Simulation summary

crystal, symmetry, case, method, remark, result, experiment
L21-Ni₂TiAl, -, -, r²SCANh, -, heat of formation -0.65 eV/atom, -
CaV₂O₆, No. 12, -, r²SCAN+D3, -, a-axis lattice constant 9.812 Å; cell parameter along the b axis 3.630 Å; cell length c 7.099 Å; interaxial angle β 104.69 degrees, "a = 10.063, b = 3.674, c = 7.04 Å (powder, synchrotron X-ray diffraction, on the paper's own axes)"
olivine-type Cd₂GeO₄, -, -, r²SCAN, -, heat of formation -1.56 eV/atom, -
Ba₃Tb₂P₄S₁₆, No. 60, -, vdW-DF-cx, -, heat of formation -1.25 eV/atom, -
L12 YPt₃, -, -, HSEsol, -, heat of formation -1.12 eV/atom, formation enthalpy -347.6 kJ/mol (direct synthesis calorimetry)
orthorhombic GdScO₃, -, -, HSEsol, -, a-axis lattice constant 5.699 Å; cell parameter along the b axis 7.875 Å; cell length c 5.435 Å, "a = 5.745, b = 7.931, c = 5.481 Å (orthorhombic perovskite, Pnma setting, powder X-ray diffraction, on the paper's own axes)"
cubic Cs₂AgSbCl₆, -, structure from r2SCAN with the rVV10 vdW correction, B3LYP, -, calculated E_g^dir 3.66 eV, -
Hg₇InS₆Cl₅, No. 2, -, LDA, -, volume per atom 23.7 Å3/atom, "volume 25.02 Å³/atom (293 K, diffraction)"
KGaSnSe₄, No. 23, -, revPBE, -, a-axis lattice constant 6.595 Å; cell parameter along the b axis 8.979 Å; cell length c 8.902 Å, -
CoF2, P42/mnm, -, PBE0, in its own antiferromagnetic order, total magnetic moment per atom 0.00 μB per atom, -
Fe₇C₃, No. 62, -, HSEsol, -, total magnetic moment per atom 1.87 μB per atom, -
farringtonite (Mg₃(PO₄)₂), -, -, optB88-vdW, -, volume per atom 12.3 Å3/atom, volume 12.18 Å³/atom (diffraction)
Ce₃Ga₃Ge₂O₁₀S₃, No. 190, -, r²SCAN, -, volume per atom 15.7 Å3/atom, -
alpha-WCl₆, -, -, PBEsol, -, a-axis lattice constant 6.239 Å; cell length c 16.881 Å, "a = 6.088, c = 16.68 Å (α)"
ulexite (NaCaB₅O₆(OH)₆·5H₂O), -, -, LAK, -, elastic stiffness c33 70.9 GPa; elastic stiffness c44 19.3 GPa; elastic stiffness c66 13.6 GPa, -
orthorhombic CsPbBr3, Pnma, -, revPBE+D3, -, high-frequency relative permittivity 4.24, -